Computed values

| Crystal | Symmetry | System | Theory | Remark | Result | expt. |
|---|---|---|---|---|---|---|
| TaPt6Pb | Amm2 | -1% biaxial strain in the (100) plane | r2SCAN | - | D(E) averaged from about 0.4 eV below to about 0.4 eV above EF 0.491 states/eV per atom; E(ε) − E(0) 2.621 meV/atom; average in-plane stress (tensile positive) -2.574 GPa | - |
| hexagonal Co₃U₂Si | P6₃/mmc, no. 194 | - | r2SCAN | - | D(E) averaged from about 0.4 eV below to about 0.4 eV above EF 0.976 states/eV per atom; electron spin polarization in an energy window around EF 29.58 %; maximum local spin moment 0.947 μB | - |
| monoclinic CoCuSb₂O₇ | C2, no. 5 | at 8 GPa | TM | - | D(E) averaged from about 0.4 eV below to about 0.4 eV above EF 0.303 states/eV per atom; electron spin polarization in an energy window around EF -23.99 %; maximum local spin moment 2.622 μB | - |
| Ba4Sn2Bi5 | P2/m | - | AM05 | - | D(E) averaged from about 0.4 eV below to about 0.4 eV above EF 0.487 states/eV per atom | - |
| B2 cobalt monosilicide | - | spins antiparallel between neighbouring (001) planes | MN15-L | - | D(E) averaged from about 0.4 eV below to about 0.4 eV above EF 0.514 states/eV per atom; maximum local spin moment 0.527 μB | - |
| Ta3In2Te6 | R32 | - | r2SCAN | - | D(E) averaged from about 0.4 eV below to about 0.4 eV above EF 0.398 states/eV per atom | - |
| rhombohedral Pd₃CoIr₄Sr₈ | R3m, no. 160 | - | HSE06 | - | D(E) averaged from about 0.4 eV below to about 0.4 eV above EF 0.424 states/eV per atom; electron spin polarization in an energy window around EF -6.92 %; maximum local spin moment 2.116 μB | - |
| orthorhombic Al₆Ag₆WMoTi₂ | Fmmm, no. 69 | ε_[010] = +1.2%, uniaxial | PBEsol | - | D(E) averaged from about 0.4 eV below to about 0.4 eV above EF 0.696 states/eV per atom; E(ε) − E(0) 0.857 meV/atom; uniaxial stress (tension positive) 1.523 GPa | - |
| rhombohedral Pb₂Ir₃Co₃Ca₄ | R-3m, no. 166 | (0001) biaxial strain, ε = +2% | r2SCAN | - | D(E) averaged from about 0.4 eV below to about 0.4 eV above EF 0.683 states/eV per atom; electron spin polarization in an energy window around EF -22.30 %; maximum local spin moment 1.867 μB; E(ε) − E(0) 8.203 meV/atom; average in-plane stress (tensile positive) 3.297 GPa | - |
| NiCo2Al3 | I4/mmm | - | PBEsol | - | D(E) averaged from about 0.4 eV below to about 0.4 eV above EF 0.565 states/eV per atom; electron spin polarization in an energy window around EF 1.36 %; polycrystalline shear modulus in the Voigt-Reuss-Hill approximation 75.55 GPa; Hill-averaged Young's modulus 199.3 GPa; elastic stiffness coefficient c11 330.2 GPa; elastic stiffness coefficient c12 49.41 GPa | - |
| monoclinic SnZr₂HfTe₈ | P2/m, no. 10 | - | r2SCAN+rVV10 | - | D(E) averaged from about 0.4 eV below to about 0.4 eV above EF 0.276 states/eV per atom | - |
| orthorhombic Al₃Ga₃N₅P | Pmm2, no. 25 | ε_[010] = -0.5%, uniaxial | PBEsol | - | D(E) averaged from about 0.4 eV below to about 0.4 eV above EF 0.054 states/eV per atom; E(ε) − E(0) 0.178 meV/atom; uniaxial stress (tension positive) -1.011 GPa | - |
| MnSn6 | Cmcm | at 1 GPa | PBEsol | - | D(E) averaged from about 0.4 eV below to about 0.4 eV above EF 0.618 states/eV per atom; electron spin polarization in an energy window around EF -14.89 %; maximum local spin moment 3.151 μB | - |
| orthorhombic GaAl₃Pt₁₀Y₂ | Amm2, no. 38 | - | optB88-vdW | - | D(E) averaged from about 0.4 eV below to about 0.4 eV above EF 0.243 states/eV per atom | - |
| monoclinic TaMoTiC₃ | C2, no. 5 | - | TPSS | - | D(E) averaged from about 0.4 eV below to about 0.4 eV above EF 0.394 states/eV per atom | - |
| tetragonal ordered V₃Al₀.₅Ga₀.₅ | P-4m2, no. 115 | - | MS-PBEl | - | D(E) averaged from about 0.4 eV below to about 0.4 eV above EF 1.249 states/eV per atom; electron spin polarization in an energy window around EF -9.29 %; maximum local spin moment 0.499 μB | - |
| orthorhombic AlPd₃Ni₃Ti₅ | Imm2, no. 44 | at 12 GPa | rSCAN | - | D(E) averaged from about 0.4 eV below to about 0.4 eV above EF 0.989 states/eV per atom | - |
| tetragonal Al₃Cu₈CoTi₄ | P4/mmm, no. 123 | at 8 GPa | PBEsol | - | D(E) averaged from about 0.4 eV below to about 0.4 eV above EF 0.772 states/eV per atom; electron spin polarization in an energy window around EF -10.89 %; maximum local spin moment 1.203 μB | - |
| orthorhombic Cu₄ScGd | Pmma, no. 51 | - | HSE12s | - | D(E) averaged from about 0.4 eV below to about 0.4 eV above EF 0.541 states/eV per atom; electron spin polarization in an energy window around EF 6.48 %; maximum local spin moment 7.203 μB | - |
| orthorhombic ordered Be₂Hf₀.₂₅Zr₀.₇₅ | Fmmm, no. 69 | - | r2SCAN | - | D(E) averaged from about 0.4 eV below to about 0.4 eV above EF 0.595 states/eV per atom | - |
| rhombohedral HfRe₃S₄Te₄ | R3m, no. 160 | - | PBEsol | - | D(E) averaged from about 0.4 eV below to about 0.4 eV above EF 0.458 states/eV per atom | - |
| CrWB8 | Pmn21 | at 8 GPa | revTPSS | - | D(E) averaged from about 0.4 eV below to about 0.4 eV above EF 0.110 states/eV per atom | - |
| orthorhombic Ga₃Pt₅ | Pbam, no. 55 | ε_[001] = -3%, uniaxial | LDA (VWN) | - | D(E) averaged from about 0.4 eV below to about 0.4 eV above EF 0.287 states/eV per atom | - |
| NbVIr10 | C2/m | on the lattice of ZrNbIr10 | SCAN+rVV10 | - | D(E) averaged from about 0.4 eV below to about 0.4 eV above EF 0.675 states/eV per atom | - |
| TiCoB2 | P21/c | - | PBEsol | - | D(E) averaged from about 0.4 eV below to about 0.4 eV above EF 0.572 states/eV per atom | - |
| tetragonal USb₂ (uranium diantimonide) | P4/nmm, no. 129 | - | rVV10 | - | D(E) averaged from about 0.4 eV below to about 0.4 eV above EF 1.924 states/eV per atom; maximum local spin moment 1.783 μB | ordered moment 1.9 μB (single crystal, for U, elastic neutron scattering) |
| L21 InAg₂Gd | - | - | PBEsol | - | D(E) averaged from about 0.4 eV below to about 0.4 eV above EF 0.667 states/eV per atom; electron spin polarization in an energy window around EF -46.31 %; maximum local spin moment 7.022 μB | - |
| rhombohedral NiCo₇Nb₃Ti | R3m, no. 160 | - | PBEsol | - | D(E) averaged from about 0.4 eV below to about 0.4 eV above EF 1.426 states/eV per atom | - |
| Zr2FeSi3 | P63/mmc | - | LDA | - | D(E) averaged from about 0.4 eV below to about 0.4 eV above EF 0.663 states/eV per atom | - |
| hexagonal ordered Ta₀.₅Nb₀.₅B₂ | P6/mmm, no. 191 | - | HSE06 | doubtful | D(E) averaged from about 0.4 eV below to about 0.4 eV above EF 0.271 states/eV per atom | - |
| orthorhombic ReTaTe₄ | Amm2, no. 38 | - | r2SCAN+rVV10 | - | D(E) averaged from about 0.4 eV below to about 0.4 eV above EF 0.628 states/eV per atom; total energy with respect to the Pmmn-ordered phase 122.5 meV/atom | - |
| W3ZrS6Te2 | Imm2 | +2% uniaxial strain along [001] | mBEEF | - | D(E) averaged from about 0.4 eV below to about 0.4 eV above EF 0.371 states/eV per atom | - |